When tetragonal SnZnO$_{2}$ [P4mm, no. 99] is calculated with PBE+D3(BJ) (remark: doubtful), the average electron effective mass is 0.32 m₀.

We ran HSE06@PBE on rhombohedral double perovskite TaBiBa$_{2}$O$_{6}$ (-2% biaxial strain in the (0001) plane) and found that its calculated lowest direct bandgap is 3.823 eV. When TaBiBa2O6 (R-3) is measured, the band gap is 3.2 eV (film, 40 nm, optical absorption).

When MnFe2Ni9 [Cmmm] is calculated with BLYP, the mean density of states in a window of roughly ±0.4 eV centred on E$_{F}$ is 0.763 states/eV per atom, the DOS spin polarization near E$_{F}$ is -39.59 % and the maximum local spin moment is 3.125 Bohr magnetons.

We ran r2SCAN+rVV10 on trigonal Hf$_{4}$S$_{2}$Se$_{3}$Te$_{3}$ [P3m1, no. 156] (on the lattice of Ti4S2Se3Te3) and found that its mean density of states in a window of roughly ±0.4 eV centred on E$_{F}$ is 0.416 states/eV per atom.

When orthorhombic PdFeZr [Imma, no. 74] is calculated with DFT-PBE, the V/N is 16 Å³ per atom.

We ran DFT-PBE on RuCu2Al3 [Fmm2] and found that its calculated band gap is 0.0 eV.

When tetragonal Al$_{3}$PAs$_{2}$ [I$\bar{4}$m2, no. 119] is calculated with RPBE, the hole effective mass m$_{h}$* harmonically averaged over directions is 0.270 m₀, the shear modulus (VRH average) is 42.03 GPa, the Young's modulus E in the Hill approximation is 104.7 GPa, the elastic stiffness c11 is 132.5 GPa and the elastic stiffness c12 is 24.70 GPa.

When rhombohedral GaInPSb [R3m, no. 160] (-1.5% biaxial strain in the (0001) plane) is calculated with MACE-MPA-0 (machine-learned potential), the E$_{strained}$ − E$_{unstrained}$ is 4.695 meV/atom and the ⟨σ$_{∥}$⟩ (tension positive) is -1.821 GPa.

We ran DFT-PBE on rhombohedral Cd$_{2}$SSe [R3m, no. 160] and found that its cell parameter a is 4.287 Å, its unit-cell parameter c is 21.04 Å, its density ρ is 4.996 g/cm³, its avg. NN distance r$_{NN}$ is 2.598 Å, its shortest Se–neighbor distance in the first coordination shell is 2.658 Å and its largest Se–ligand distance in the first coordination shell is 2.684 Å.

We ran DFT-PBE on PbAl2ZrSe6 [I-42m] and found that its V/N is 23 Å³ per atom.

We ran PET-OMAD-S (machine-learned potential) on CsRbCu2Hf2N4 [I-42m] (+0.5% biaxial strain in the (001) plane) and found that its E$_{strained}$ − E$_{unstrained}$ is 0.623 meV/atom and its ⟨σ$_{∥}$⟩ (tension positive) is 1.105 GPa.

We ran PET-OMat-S (machine-learned potential) on FeCoPt2 [Cmmm] (remark: without LO-TO splitting) and found that its highest phonon wavenumber at q = 0 (without LO–TO splitting) is 237 cm⁻¹.